DFT results

## Ho3Bi3V2O14 (R-3m)
PBE+U results
a: 7.361 Å
cell length c: 18.99 Å

## CdB2HfO6 (R-3), at 4.5 GPa
PBEsol results
volume: 10.5 Å^3/atom

## orthorhombic InAlAsSb (Pmm2)
PW91 results
remark: without LO-TO splitting
highest optical phonon frequency at Γ: 315 cm^-1

## La2CoAlO6 (P4/mmm)
PBE results
volume: 11.1 Å^3/atom

## TaCo2Cu (P3m1)
MACE-MPA-0 (machine-learned potential) results
G_VRH: 42.61 GPa
Young's modulus E in the Hill approximation: 116.2 GPa
C11: 227.6 GPa
C12: 160.2 GPa
C13: 68.86 GPa
C33: 239.5 GPa

## VAsO5 (P-1)
vdW-DF2 results
remark: doubtful
harmonic mean of the directional hole effective masses: 7.274 m0

## rhombohedral CdZnO2 (R3m), at 4 GPa
PBEsol results
lowest Γ-point phonon frequency excluding acoustic modes (imaginary reported as negative): 50.68 cm^-1

## trigonal TiGeS3Se (P3m1)
PBE+D3(BJ) results
computed bandgap energy: 0.00 eV

## cubic AlCNi3 (Pm-3m), +4.5% uniaxial strain along [110]
SCAN results
density of states N(E) averaged over approximately E_F ± 0.2 eV: 0.403 states/eV per atom

## hexagonal AgMgBO3 (P63/mmc)
r2SCAN+rVV10 results
remark: without LO-TO splitting
highest optical phonon frequency at Γ: 1227 cm^-1

## trigonal HfPt2Se6 (P-3m1), -1% uniaxial strain along [1-100]
LDA results
computed bandgap energy: 0.00 eV

## monoclinic MnCoW2O8 (P2), -2.25% uniaxial strain along [001]
PBEsol results
longest O–neighbour distance in the first coordination sphere: 2.135 Å
⟨ε_⊥⟩: 0.727 %

## trigonal InGaPSb (P3m1), -0.8% biaxial strain in the (0001) plane
WC results
computed bandgap energy: 0.00 eV

## orthorhombic Mo2Se3Te (Imm2), +1.5% biaxial strain in the (010) plane
r2SCAN+D3(BJ) results
longest Se–neighbour distance in the first coordination sphere: 2.552 Å
relative change in the (010) interplanar spacing: -0.678 %

## orthorhombic tantalum pentoxide (Pbam), -1.2% biaxial strain in the (010) plane
MACE-MPA-0 (machine-learned potential) results
remark: doubtful: it relaxed to a cell whose proportions differ from the given one's by over 8%
elastic strain energy: 1.299 meV atom⁻¹
⟨σ_∥⟩ (tension positive): -1.008 GPa

## Mg2GeSe6S, free-standing 2D crystal
PBE results
formation energy from the elements: -0.46 eV atom⁻¹

## trigonal magnesium phosphide (P-3m1)
PBE+D3 results
electron effective mass m*: 0.34 m0

## LiCo6P4 (P-6m2), +3% biaxial strain in the (10-10) plane
PBE results
cell length c: 3.430 Å
mass per unit volume: 6.285 g/cm³
average nearest-neighbor distance: 2.261 Å
shortest P nearest-neighbour distance: 2.161 Å
longest P–neighbour distance in the first coordination sphere: 2.369 Å
relative change in the (10-10) interplanar spacing: -2.031 %

## cubic Si3P4 (Fd-3m)
MS2 results
volume: 16.7 Å^3/atom

## orthorhombic Ga3PAsSb (Imm2), -0.5% biaxial strain in the (001) plane
PBEsol results
longest Ga–neighbour distance in the first coordination sphere: 2.586 Å
relative change in the (001) interplanar spacing: 0.453 %

## orthorhombic Pb7SnS4Se4 (Cmmm)
PBEsol results
a: 8.456 Å
lattice parameter b: 16.89 Å
cell length c: 6.010 Å
mass per unit volume: 7.788 g/cm³
average nearest-neighbor distance: 2.971 Å
shortest Pb nearest-neighbour distance: 2.979 Å

## orthorhombic CoNiGeSi (Pmn21)
MACE-MPA-0 (machine-learned potential) results
volume: 12.6 Å^3/atom

## trigonal Sr3Zr2HfO9 (P-3m1)
PW91 results
remark: doubtful: it includes the strain energy of another functional's geometry
formation energy from the elements: -3.53 eV atom⁻¹

## alpha-iron
r2SCAN results
volume: 11.7 Å^3/atom
observed: volume = 11.78 Å³/atom (diffraction)

## tetragonal VFe2Co (P4/mmm)
LDA results
remark: doubtful
computed bandgap energy: 0.00 eV

## AuAg3In (R3m), +0.75% biaxial strain in the (0001) plane
r2SCAN results
⟨σ_∥⟩ (tension positive): 0.822 GPa

## Ga2O3 (R-3)
GFN1-xTB (tight binding) results
relative energy vs. the C2/m polymorph: 154.6 meV atom⁻¹

## LiYNCl (R3m)
PBE+D3(BJ) results
computed bandgap energy: 3.47 eV

## Ge8STe7 (Pmmm)
PBEsol results
remark: doubtful: the gap is so narrow that the bands may be crossed or inverted
computed minimum direct band gap: 0.056 eV

## WHfSTe3, free-standing 2D crystal
LDA results
computed bandgap energy: 0.00 eV

## rhombohedral ScInAlGaO6 (R3)
PBEsol results
remark: doubtful
harmonic mean of the directional hole effective masses: 2.184 m0

## hexagonal TaNbTiN3 (P-62m)
LDA results
remark: doubtful: it includes the strain energy of another functional's geometry
energy per atom referenced to the P-6 atomic arrangement: -3.638 meV atom⁻¹